[HSE06@PBE] orthorhombic HfZrO4 (HZO) (Cmmm, No. 65): computed band gap = 5.67 eV
[HSE06@PBE] monoclinic W3MoSe4Te4 (Pm, No. 6): computed band gap = 1.30 eV
[HSE06@PBE] monoclinic RbAgAu6S4 (Cm, No. 8): computed band gap = 1.67 eV
[DFT (PBE)] trigonal Ga3Al2InN3P3 (P31m, No. 157), (11-20) biaxial strain, ε = -1.5%: computed band gap = 0.00 eV
[HSE06@PBE] hexagonal BN (boron nitride) (P-6m2, No. 187), -2.4% biaxial strain in (0001), no Poisson relaxation: computed band gap = 5.82 eV; vs experiment: unstrained BN (P-6m2): optical gap = 6.04 eV (deep-UV cryogenic micro-photoluminescence of the exciton)
[DFT (PBE)] tetragonal LiInSe2 (lithium indium selenide) (I4/mcm, No. 140): computed band gap = 1.12 eV; vs experiment: LiInSe2 (Pna21): band gap = 2.83 eV (300 K, UV-vis-NIR transmission)
[HSE06@PBE] tetragonal Sr2HfZrO6 (P4/mmm, No. 123): computed band gap = 5.29 eV
[DFT (PBEsol)] InGa2N3 (I-4m2), -1% biaxial strain in the (001) plane: computed band gap = 0.67 eV
[HSE06@PBE] orthorhombic Ba2BiTaO6 (Pmm2, No. 25): computed band gap = 3.03 eV; vs experiment: Ba2BiTaO6 (R-3): band gap = 3.2 eV (film, 40 nm, optical absorption)
[GW (G0W0@PBE)] cubic Li2O (lithium oxide) (Fm-3m, No. 225), (001) biaxial strain, ε = +3.6%: computed band gap = 6.95 eV; vs experiment: unstrained Li2O (Fm-3m): band gap = 8.0 eV
[HSE06@PBE] Y2InGaS6 (P-6m2): computed band gap = 1.32 eV
[HSE06@PBE] orthorhombic GaInBN3 (Cmcm, No. 63): computed band gap = 1.83 eV
[DFT (PBEsol)] monoclinic GeSi5N8 (Pm, No. 6), (010) biaxial strain, ε = -1.5%: computed band gap = 3.82 eV
[B3LYP] rhombohedral NaNbO3 (sodium niobate) (R3c, No. 161): computed band gap = 4.54 eV; vs experiment: NaNbO3 (perovskite, Pbcm): band gap = 3.3 eV
[SCAN] rhombohedral NiO (nickel(II) oxide) (R-3m, No. 166): computed band gap = 2.57 eV; vs experiment: band gap = 4.0 eV (powder, O K-edge x-ray emission and absorption)
[rev-vdW-DF2] Cs2AlGaS4 (C2), +2.4% biaxial strain in the (001) plane: computed band gap = 2.94 eV